Simulation summary

## Bi2Ge3Se6 in R-3m, (0001) surface
r²SCAN+rVV10 results
surface energy: 0.15 J/m²

## LiCa<sub>2</sub>C<sub>3</sub>H in P4/mbm, tetragonal
r²SCAN+rVV10 results
formation energy: -0.39 eV per atom

## BaCdPF in P4/nmm, tetragonal
r²SCAN results
volume: 22.5 Å³ per atom

## Ca<sub>2</sub>NF (calcium nitride fluoride) in R-3m, rhombohedral
r²SCAN results
bulk modulus: 75 GPa

## Cd<sub>2</sub>PtO<sub>4</sub> in Pbam, orthorhombic
HSE results
theoretical least direct gap: 2.15 eV

## Magnéli phase V<sub>5</sub>O<sub>9</sub> in P-1, triclinic
r²SCAN+rVV10 results
volume: 9.9 Å³ per atom
measured: volume 10.09 Å³/atom (diffraction)

## Ti<sub>2</sub>TcFe in Fm-3m, cubic
r²SCAN results
magnetic moment: 0.12 μB per atom

## Pd16S7 in I-43m
r²SCAN results
formation energy: -0.32 eV per atom
measured: formation enthalpy -579 kJ/mol (give or take 0.016, at 298 K, by high-temperature mixing calorimetry)